Simulation summary

AM05 predicts that LaZnGa$_2$ [No. 166] (on the lattice of LaAuGa2) has a density of states within about 0.2 eV of the Fermi level of 0.388 states/eV per atom and a mean Fermi velocity of 5.567 10⁵ m/s. r2SCAN meta-GGA predicts that MoGeO$_2$ [No. 12] (-3% biaxial strain in the (010) plane) has a volume of 11.3 Å³/atom. DFT (PBEsol) gives GaAlN2 [R-3m] (+2.4% uniaxial strain along [11-20]) a lowest optical phonon at the zone centre (negative if imaginary) of 167.8 cm⁻¹, a mean lattice thermal conductivity at 300 K of 14.23 W/(m K), a lattice thermal conductivity along the c axis at 300 K of 14.49 W/(m K) and a mean lattice thermal conductivity at 300 K with a single isotope of each element of 14.31 W/(m K). CAM-B3LYP predicts that ordered In$_{0.25}$Ga$_{0.75}$N [No. 160] has a calculated smallest direct gap of 4.756 eV. In the lab, In0.25Ga0.75N (alloy, wurtzite, P63mc) shows a band gap of 2.71 eV (film, spectroscopic ellipsometry). OFR2 gives Bi$_4$O$_4$TeS [No. 65] (remark: doubtful: the cell and its end members may not have kept one structure) an energy of mixing from Bi2O2Te and Bi2O2S in the I4/mmm structure of 19.74 meV/atom. PBEsol+DMFT gives Mn$_3$ZnS$_2$Te$_2$ [No. 6] (+3.6% shear strain between [001] and [010]) a largest lasting moment of a d shell in the paramagnet of 4.826 μB and a largest instantaneous moment of a d shell of 4.843 μB. optPBE-vdW gives CrMn$_2$Ni [No. 225] (+2.4% biaxial strain in the (001) plane) (remark: doubtful) a volume of 12.1 Å³/atom. r2SCAN meta-GGA predicts that ScNbIn [No. 107] has an energy of formation of -0.10 eV/atom. HSE12 gives HfTaMg$_2$ [No. 123] a density of states within about 0.2 eV of the Fermi level of 0.623 states/eV per atom and a mean Fermi velocity of 4.353 10⁵ m/s. DFT (PBEsol) gives WMoIrPt [No. 47] a bulk modulus of 336 GPa. r2SCAN meta-GGA gives ScNaF$_4$ [No. 123] (remark: without LO-TO splitting) a top optical phonon of 466 cm-1. DFT (PBEsol) predicts that MgTiPdIn [No. 216] (remark: without LO-TO splitting) has a top optical phonon of 262 cm-1. HSE06 hybrid DFT gives Ti$_2$Pd [No. 129] a calculated band gap of 0.00 eV. HSE06 hybrid DFT predicts that ordered InP$_{0.25}$Sb$_{0.75}$ [No. 156] has a density of states within about 0.2 eV of the Fermi level of 0.024 states/eV per atom. r2SCAN meta-GGA gives BaCu$_2$Sn$_2$ [No. 12] a mean distance from the Ba site to its 16 nearest neighbours of 3.667 Å. r2SCAN+SOC gives AgAlSeTe [No. 9] a hole mass (harmonic mean over directions) of 0.321 m_e. SCAN gives ordered Ga$_{0.2}$Al$_{0.8}$N [No. 71] a mean electron mass of 0.55 m_e. Hartree-Fock gives ordered Rb$_{0.5}$K$_{2.5}$P [No. 156] (+1.5% biaxial strain in the (0001) plane) a volume of 40.7 Å³/atom. LAK gives Ti$_2$SiN [No. 166] a volume of 12.8 Å³/atom. HSEsol predicts that TiMnRhPb [F-43m] has a volume of 14.9 Å³/atom. BLYP predicts that LuIrF$_6$ [No. 148] (remark: doubtful) has a mean electron mass of 1.77 m_e. PET-MAD-S 1.6 (machine-learned potential) predicts that CaTlAlS$_4$ [No. 63] has a volume of 24.6 Å³/atom. PET-OMat-S (machine-learned potential) predicts that NaGaO$_2$ [No. 122] (-1% biaxial strain in the (100) plane) has an energy relative to the unstrained cell of 1.016 meV/atom and a mean in-plane stress, positive in tension of -1.226 GPa. LAK predicts that Sr4CuAu [P4/mmm] has a density of states within about 0.2 eV of the Fermi level of 1.056 states/eV per atom.